[DFT-PBEsol] V3PdHg8 (P4/mmm): spin polarization P close to the Fermi level = 32.27 %, max. atomic spin moment m_s = 2.604 μ_B
[DFT-PBEsol] Mg6ZnO7 (R-3m), under biaxial strain of -2.25% in the (10-10) plane: atomic volume = 9.1 Å³/atom
[PBE+D3(BJ)] AgSe3 (P4/mmm): N(E) within ~0.2 eV of E_F = 0.434 states/eV per atom, average band velocity magnitude at E_F = 10.78 10⁵ m/s
[r2SCAN+D3(BJ)] CaBi3 (Pm-3m): calculated bandgap energy = 0.00 eV; vs experimental value: band gap = 0 eV (a metal, no gap)
[DFT-PBE] Sc7InN8 (C2/m): calculated bandgap energy = 0.44 eV
[rigid-ion Morse (force field)] MgZn3O4 (P3m1), under biaxial strain of -1.5% in the (0001) plane: atomic volume = 11.6 Å³/atom
[GW (G₀W₀@PBEsol)] KLaTi2O6 (I-42m), +2% strain applied along the [001] axis: calculated bandgap energy = 3.54 eV
[PET-OMAD-S+D3(BJ) (machine-learned potential)] cubic perovskite CsCaF3 (Pm-3m): atomic volume = 17.6 Å³/atom
[DFT-PBEsol] Zn4S3O (Cm), +2.4% biaxial strain in (010), no Poisson relaxation: average electron effective mass = 0.14 m₀
[TPSS] Sc2ZnPb (P4/mmm), +4.5% strain applied along the [100] axis: N(E) within ~0.2 eV of E_F = 0.676 states/eV per atom, average band velocity magnitude at E_F = 3.052 10⁵ m/s
[DFT-PBEsol] CuScO2 (R-3m), on the lattice of CuInO2: nearest-neighbor distance averaged over all atoms = 1.933 Å, mean Sc-site bond distance (CN = 6) = 2.166 Å
[DFT-PBEsol] ScInAl2O6 (P-3m1), under 9 GPa pressure: cell length a = 3.197 Å, cell length c = 11.54 Å, ρ = 5.038 g/cm3, nearest-neighbor distance averaged over all atoms = 1.898 Å, shortest In–neighbor distance in the first coordination shell = 2.144 Å, longest In bond length in the first coordination shell = 2.144 Å
[AM05] In3AlNSb3 (Pmm2), +1% biaxial strain in (001), no Poisson relaxation: calculated bandgap energy = 0.00 eV
[GW (G₀W₀@PBE)] YInGa2Al2P6 (Cm): calculated bandgap energy = 1.96 eV
[DFT-PBE] FeCoPdNi (Pmmm), +3% strain applied along the [010] axis: total magnetic moment per atom = 1.41 μB per atom; vs experimental value: unstrained Fe0.25Co0.25Ni0.25Pd0.25 (alloy, Fm-3m): saturation moment per atom = 1.478 μB (magnetization isotherm at 50 K)
[DFT (LDA)] HfCo6Ge6 (P6/mmm): N(E) within ~0.4 eV of E_F = 0.706 states/eV per atom